In the lab, GaP (F-43m) shows an electron mobility of 200 cm²/(V s) and a hole mobility of 150 cm²/(V s) (zincblende, 300 K).
Task: estimate the PBEsol on HSE06 bands with spin–orbit coupling result for zinc-blende GaP [F-43m].
Answer: electron mobility at 300 K (mean over directions) 280.2 cm²/(V s) and hole mobility at 300 K (mean over directions) 241.1 cm²/(V s)

Experiment gives CdS (P63mc) an electron mobility of 0.03 m²/(V s), or 300 cm²/(V s) (300 K, drift mobility, intrinsic), an electron mobility of 265 cm²/(V s) (in the basal plane, 295 K, drift mobility, time of flight), an electron mobility of 300 cm²/(V s) (298 K), a hole mobility of 50 cm²/(V s) (hexagonal, 300 K, highest reported), a hole mobility of 15 cm²/(V s) (in the basal plane, 295 K, drift mobility, time of flight) and a hole mobility of 0.005 m²/(V s) (300 K, pure).
Q: What does PBEsol on HSE06 bands with spin–orbit coupling give for greenockite (cadmium sulphide)?
A: The electron mobility at 300 K (mean over directions) is 386.8 cm²/(V s), the electron mobility at 300 K (in the basal plane) is 395.4 cm²/(V s), the electron mobility at 300 K (along c) is 369.6 cm²/(V s), the hole mobility at 300 K (mean over directions) is 24.99 cm²/(V s), the hole mobility at 300 K (in the basal plane) is 27.64 cm²/(V s) and the hole mobility at 300 K (along c) is 19.67 cm²/(V s).

Task: estimate the PBEsol on HSE06 bands with spin–orbit coupling result for InAlPAs [P3m1].
Answer: electron mobility at 300 K (mean over directions) 825.6 cm²/(V s), electron mobility at 300 K (in the basal plane) 889.3 cm²/(V s), electron mobility at 300 K (along c) 698.4 cm²/(V s), electron mobility at 300 K (in the strained plane, on average) 889.3 cm²/(V s), electron mobility at 300 K (normal to the strained plane) 698.4 cm²/(V s) and hole mobility at 300 K (mean over directions) 187.6 cm²/(V s)

In experiments on BP (F-43m) at ambient pressure, the electron mobility is 40 cm²/(V s) (300 K) and the hole mobility is 500 cm²/(V s) (300 K, drift mobility, purest material). In experiments on BP (zincblende, F-43m) at ambient pressure, the electron mobility is 120 cm²/(V s) (300 K, drift mobility) and the hole mobility is 500 cm²/(V s) (300 K, heavy holes).
Task: estimate the PBEsol on HSE06 bands with spin–orbit coupling result for wurtzite BP [P63mc] (at 8 GPa) (remark: doubtful).
Answer: electron mobility at 300 K (mean over directions) 3496 cm²/(V s), electron mobility at 300 K (in the basal plane) 2818 cm²/(V s), electron mobility at 300 K (along c) 4853 cm²/(V s), hole mobility at 300 K (mean over directions) 1876 cm²/(V s) and hole mobility at 300 K (in the basal plane) 2018 cm²/(V s)